Computed values

[WC] 3C-silicon carbide (1 1 0) surface, 9.2 Å film with H-terminated surfaces: IP = 5.06 eV
[LDA] alpha-zinc thioaluminate: volume = 17.6 Å³ per atom; vs lab value: volume = 17.88 Å³/atom (diffraction)
[HSE06] beta-silicon nitride (0001) surface in P63/m, 5.8 Å thick film: CBM depth below vacuum = 3.37 eV; vs lab value: Si3N4 (amorphous): electron affinity = 2.1 eV
[GGA-PBE] CdMg2ZnSe2Te2 in Cmm2: B0 = 41 GPa
[HSE06@PBE] Li3Al2GaO6 (0 1 0) surface in C2/m, 4.3 Å thick film: IP = 6.74 eV
[r²SCAN] B1 cesium fluoride, barium dopant on a cesium site, on 1 of 16 sublattice sites: ΔE_sub = 0.35 eV
[GGA-PBEsol] Al5InP6 (0 1 0) surface in Cm, 5.9 Å thick film: average nearest-neighbour interatomic distance = 2.361 Å, height difference between the highest and lowest nuclei in the film = 4.584 Å, shortest nearest-neighbor distance = 2.332 Å
[GGA-PBEsol] MnAu4 (1 1 0) surface in I4/m, 9.1 Å thick film: electronic DOS in a window of about ±0.2 eV centered on the Fermi energy = 0.374 states/eV per atom, degree of spin polarisation around EF = -24.69 %
[GGA-PBEsol] Cs2Mg2Br3I3 in P-6m2, neutral cesium vacancy (site 2 of 2), periodic cell with 30 atoms: average outward displacement of the defect's nearest neighbors = 0.021 Å, maximum host-atom displacement = 0.071 Å
[PBE+D3(BJ)] InGaSe2 in P63mc, phosphorus dopant on a selenium site (next to 3 Ga), doped with 6.25% phosphorus and biaxially strained by -1.5% in the (0001) plane (remark: doubtful: the moment doesn't fit the electron count, so bands are partly filled on this k-mesh): total magnetic moment per cell = 0.555 μB, maximum site-projected spin moment = 0.063 μB
[PET-MAD-S 1.6 (machine-learned potential)] SnSi3Ge4 in P-43m: volume = 23.1 Å³ per atom
[PBEsol+D3(BJ)] β-tin-type indium(III) antimonide (1 0 0) surface in I-4m2, 11.6 Å thick film: vacuum work function = 4.40 eV; vs lab value: InSb (F-43m): work function = 4.77 eV (300 K, photoelectric emission)
[GGA-PBEsol] MgZnO2 in Amm2, aluminum dopant on a zinc site, doped with 25% aluminum and biaxially strained by -0.5% in the (10-10) plane: calculated largest gap near EF = 1.252 eV, calculated electronic gap between occupied and empty levels = 0.000 eV; vs lab value: Mg0.5Zn0.5O (alloy): band gap = 4.5 eV (film)
[PBE+D3(BJ)] ScVTe10 in Amm2, 2D sheet, 2 ML (remark: doubtful): electronic DOS in a window of about ±0.2 eV centered on the Fermi energy = 0.386 states/eV per atom, degree of spin polarisation around EF = 32.44 %
[optB86b-vdW] rock-salt scandium monosulfide in Fm-3m: electronic DOS in a window of about ±0.2 eV centered on the Fermi energy = 0.545 states/eV per atom, average Fermi velocity = 7.086 10⁵ m/s
[GGA-PBEsol] omeiite (OsAs2) in Pnnm, manganese dopant on an osmium site, +0.5% biaxial strain in the (010) plane, 1/8 doping: total magnetic moment per cell = 1 μB, maximum site-projected spin moment = 1.189 μB